Calculated properties

## Mn$_3$N$_2$ (I4/mmm), under uniaxial strain of +3% in the [001] direction, other dimensions fixed
r2SCAN meta-GGA results
remark: not the ground state
density of states within about 0.2 eV of the Fermi level: 0.423 states/eV per atom
spin polarisation near the Fermi level: -12.78 %
largest spin moment on one atom: 3.247 μB
experiment: unstrained Mn3N2 (I4/mmm): ordered moment = 3.4 μB (for Mn, 11 K, neutron powder diffraction)

## ZrPt$_6$Ag (P4/mmm), biaxial ε$_∥$ = +2.4%, (001) plane
r2SCAN meta-GGA results
density of states within about 0.2 eV of the Fermi level: 0.900 states/eV per atom
energy relative to the unstrained cell: 13.47 meV/atom
mean in-plane stress, positive in tension: 5.191 GPa

## Hf$_2$CSe (P6$_3$/mmc), biaxial ε$_∥$ = +0.8%, (0001) plane
MGGAC results
density of states within about 0.2 eV of the Fermi level: 0.172 states/eV per atom

## NiAgCuAl (Pmmm), biaxial ε$_∥$ = +1%, (001) plane
LAK results
density of states within about 0.2 eV of the Fermi level: 0.413 states/eV per atom
mean Fermi velocity: 6.057 10⁵ m/s

## Pd3TeSe5 (R3), on the lattice of Pt3TeSe5
rev-vdW-DF2 results
density of states within about 0.2 eV of the Fermi level: 0.439 states/eV per atom

## KCd4Bi3 (P4/mmm)
DFT (PBEsol) results
density of states within about 0.2 eV of the Fermi level: 0.221 states/eV per atom
shear modulus (Hill average): 2.51 GPa
Young's modulus (Hill average): 7.31 GPa
elastic constant C11: 35.86 GPa
elastic constant C12: 23.03 GPa
elastic constant C13: 26.46 GPa

## TaOF$_2$ (P4/mmm)
DFT-LDA results
density of states within about 0.2 eV of the Fermi level: 0.378 states/eV per atom
mean Fermi velocity: 5.311 10⁵ m/s
elastic constant C11: 378.6 GPa
elastic constant C12: 21.23 GPa
elastic constant C13: 28.67 GPa
elastic constant C33: 634.0 GPa

## YNiCuZn (R3m)
optB88-vdW results
density of states within about 0.2 eV of the Fermi level: 0.568 states/eV per atom
mean Fermi velocity: 5.123 10⁵ m/s

## FeGe2 (I4/mcm)
r2SCAN meta-GGA results
density of states within about 0.2 eV of the Fermi level: 0.392 states/eV per atom
spin polarisation near the Fermi level: -9.74 %
largest spin moment on one atom: 2.006 μB
experiment: ordered moment = 1 μB (for Fe, 4.2 K, approximate)

## VSnSe3Te (Pm)
r2SCAN+D3(BJ) results
density of states within about 0.2 eV of the Fermi level: 0.485 states/eV per atom
spin polarisation near the Fermi level: 58.39 %
largest spin moment on one atom: 1.604 μB

## Ti$_5$Al$_3$ (Cmmm)
DFT-LDA results
density of states within about 0.2 eV of the Fermi level: 0.901 states/eV per atom

## MnGaGe (P4/nmm), biaxial ε$_∥$ = +2%, (001) plane
optB88-vdW results
density of states within about 0.2 eV of the Fermi level: 0.726 states/eV per atom
spin polarisation near the Fermi level: -60.72 %
largest spin moment on one atom: 1.682 μB
experiment: unstrained MnGaGe (Cu2Sb type, P4/nmm): ordered moment = 1.66 μB (for Mn, M(I) site)

## Y$_3$Au$_2$Cd$_3$ (P-62m)
SCAN results
remark: doubtful
density of states within about 0.2 eV of the Fermi level: 0.793 states/eV per atom

## Ta$_2$NiPt (Pmm2), at 2 GPa
r2SCAN+SOC results
density of states within about 0.2 eV of the Fermi level: 0.914 states/eV per atom
mean Fermi velocity: 3.185 10⁵ m/s

## AlBiS (Cmc21)
HSE06 hybrid DFT results
density of states within about 0.2 eV of the Fermi level: 0.144 states/eV per atom

## CoRuNiSi6 (P3m1)
DFT (PBEsol) results
density of states within about 0.2 eV of the Fermi level: 0.347 states/eV per atom

## NbPd$_2$ (Immm)
MS-PBEl results
density of states within about 0.2 eV of the Fermi level: 0.612 states/eV per atom
mean Fermi velocity: 5.567 10⁵ m/s

## YTaGe (I4/mmm), cell parameters taken from YZrGe
r2SCAN meta-GGA results
density of states within about 0.2 eV of the Fermi level: 0.873 states/eV per atom

## TiWMoCo (Imm2), on the lattice of TiNbMoCo
DFT (PBEsol) results
density of states within about 0.2 eV of the Fermi level: 1.067 states/eV per atom
mean Fermi velocity: 3.063 10⁵ m/s
spin polarisation near the Fermi level: 6.08 %
shear modulus (Hill average): 66.48 GPa
Young's modulus (Hill average): 178.6 GPa
largest spin moment on one atom: 0.914 μB

## SbP5 (Cm), -4.5% biaxial strain in the (001) plane, other dimensions held
HSE06+D3(BJ) results
density of states within about 0.2 eV of the Fermi level: 0.112 states/eV per atom

## Ce$_2$CN$_2$O$_2$ (P-3m1), cell parameters taken from Sm$_2$CN$_2$O$_2$
PBEsol+SOC results
density of states within about 0.2 eV of the Fermi level: 1.694 states/eV per atom
largest spin moment on one atom: 0.825 μB
largest orbital moment on one atom, in size: 0.720 μB

## MnFe$_2$Co$_4$Pt$_2$ (P3m1), biaxial ε$_∥$ = -2%, (0001) plane
HISS results
remark: doubtful: the cells may be in different spin or electronic states, so their differences needn't come from the stated change
density of states within about 0.2 eV of the Fermi level: 0.290 states/eV per atom
spin polarisation near the Fermi level: -23.29 %
largest spin moment on one atom: 3.770 μB

## BaBiO$_3$ (Fm-3m)
DFT (PBEsol) results
density of states within about 0.2 eV of the Fermi level: 0.153 states/eV per atom
energy relative to the C2/m structure: 29.83 meV/atom

## Pd$_2$AuBi$_4$ (R-3m), at 2 GPa
mBEEF results
density of states within about 0.2 eV of the Fermi level: 0.370 states/eV per atom